First-principles data

GFN1-xTB (tight binding) gives graphite (carbon) (P6_3/mmc) a volume of 8.5 Å³/atom. As measured, it has a volume of 8.82 Å³/atom (diffraction).
PBEsol predicts that B1 calcium selenide has a shear modulus (Hill average) of 34.61 GPa, a Young's modulus (Hill average) of 84.99 GPa, an elastic constant C11 of 118.3 GPa, an elastic constant C12 of 18.86 GPa and an elastic constant C44 of 27.07 GPa.
PET-OMAD-S (machine-learned potential) predicts that zinc-blende ZnS (5 GPa) (remark: without LO-TO splitting) has a highest zone-center phonon frequency of 308 cm-1. As measured, ZnS (F-43m) at ambient pressure has a highest zone-centre phonon of 277 cm⁻¹ (Raman scattering at room temperature).
PBEsol predicts that B3 beryllium selenide (-2.4% axial strain in the [110] direction) has a shear modulus (Hill average) of 54.61 GPa, a Young's modulus (Hill average) of 134.8 GPa, an energy relative to the unstrained cell of 4.678 meV/atom, a uniaxial stress, positive in tension of -3.545 GPa and a Poisson's ratio (Hill average) of 0.234.
PBEsol gives ilmenite-type zinc metatitanate (R-3) a bulk modulus of 191 GPa.
PBEsol predicts that RbAg3Br4 (Pm-3m) has a shear modulus (Hill average) of 10.16 GPa, a Young's modulus (Hill average) of 27.82 GPa, a highest zone-centre vibration of the computed cell of 212.8 cm⁻¹, a Poisson's ratio (Hill average) of 0.369, a longitudinal speed of sound in a polycrystal of 2.932 km/s and a transverse speed of sound in a polycrystal of 1.335 km/s.
PET-OMAD-S (machine-learned potential) gives SrPd2P2 (Fmmm) an elastic constant C44 of 65.23 GPa, a Poisson's ratio (Hill average) of 0.296, a longitudinal speed of sound in a polycrystal of 5.124 km/s, a transverse speed of sound in a polycrystal of 2.760 km/s and an elastic Debye temperature of 355.7 K. Experiment gives SrPd2P2 (I4/mmm) a Debye temperature of 302 K (single crystal, calorimetric, relaxation calorimetry).
revTPSS gives rock-salt sodium bromide a mean electron effective mass of 0.33 m_e.
PBE predicts that TiTaGe2 (R-3m) has an elastic constant C13 of 112.6 GPa, an elastic constant C33 of 161.9 GPa, an elastic constant C44 of 96.83 GPa, a Poisson's ratio (Hill average) of 0.323, a longitudinal speed of sound in a polycrystal of 4.758 km/s and a transverse speed of sound in a polycrystal of 2.430 km/s.
HSE06 gives cubic rubidium selenide (0.5 GPa) a computed smallest direct gap of 3.234 eV.
PBEsol predicts that ZrNb3C4 (Pm-3m) has a density of 7.619 g/cm³, a mean distance to the nearest neighbour of 2.250 Å, a lattice constant a of 4.500 Å, a mean distance from Zr to its 6 nearest neighbours of 2.250 Å and a mean distance from Nb to its 6 nearest neighbours of 2.250 Å.
PBEsol gives A15 Mo3Ge (Pm-3n) a formation energy of -0.21 eV/atom. In experiments on it, the formation enthalpy is -21 kJ/mol.
PBEsol predicts that ordered Sc0.5In0.5N (P3m1) has a lowest optical phonon at the zone centre (negative if imaginary) of 121.8 cm⁻¹, a mean electronic relative permittivity of 6.910, a mean lattice thermal conductivity at 300 K of 57.78 W/(m K), a lattice thermal conductivity across the c axis at 300 K of 66.36 W/(m K), a lattice thermal conductivity along the c axis at 300 K of 40.64 W/(m K) and a mean lattice thermal conductivity at 300 K with a single isotope of each element of 58.05 W/(m K).
r2SCAN gives hcp Ag (P63/mmc) (+1% biaxial strain in the (0001) plane) a density of states within about 0.2 eV of the Fermi level of 0.277 states/eV per atom, a mean Fermi velocity of 13.75 10⁵ m/s, a Drude plasma energy (mean over directions) of 9.152 eV, a Drude plasma energy (in the basal plane) of 9.109 eV, a Drude plasma energy (along c) of 9.238 eV and a resistivity times mean free path, ρλ (mean over directions) of 8.521 10⁻¹⁶ Ω m². Measurements on unstrained Ag (Fm-3m) find a plasma energy of 9.02 eV (Drude fit to optical data), a plasma energy of 9 eV and a plasma energy of 8.88 eV (Drude fit to reflectance).
PET-OMAD-S (machine-learned potential) gives ilmenite sodium niobium oxide a volume of 12.9 Å³/atom. Experimentally, it has a volume of 12.83 Å³/atom (diffraction).
PBEsol predicts that LiC (Immm) (+0.8% (001) biaxial strain) has a longest distance from C to its first shell of neighbours of 1.260 Å and a strain normal to the (001) plane of -0.268 %.
LDA gives InI (indium(I) iodide) (Cmcm) (2 GPa) a volume of 30.8 Å³/atom. As measured, InI (Cmcm) at ambient pressure has a volume of 37.35 Å³/atom (diffraction).
r2SCAN predicts that Heusler YPd2In has a density of states within about 0.2 eV of the Fermi level of 0.465 states/eV per atom and a mean Fermi velocity of 7.078 10⁵ m/s.
MEAM (force field) gives body-centered cubic metallic lithium (-1.6% (001) biaxial strain) a volume of 21.7 Å³/atom. Experimentally, unstrained Li (Im-3m) has a volume of 21.61 Å³/atom (293 K, diffraction).
PBEsol gives TiNb2Al (P4/mmm) a density of 6.502 g/cm³, a mean distance to the nearest neighbour of 2.796 Å, a lattice constant a of 3.378 Å, a lattice constant c of 5.834 Å and a mean distance from the Nb site to its 14 nearest neighbours of 2.981 Å.
PBEsol gives Ga3P2Sb (I-4m2) a hole mass (harmonic mean over directions) of 0.121 m_e.
LDA predicts that Cs2GeH6 (Fm-3m) has a formation energy of -0.21 eV/atom.
PBE+rVV10L predicts that NaCl-type calcium telluride (-1% (111) biaxial strain) has a volume of 31.7 Å³/atom. Experimentally, unstrained CaTe (Fm-3m) has a volume of 31.93 Å³/atom (diffraction).
WC predicts that CaMg2Bi2 (P-3m1) (at 4 GPa) has a computed smallest direct gap of 0.859 eV.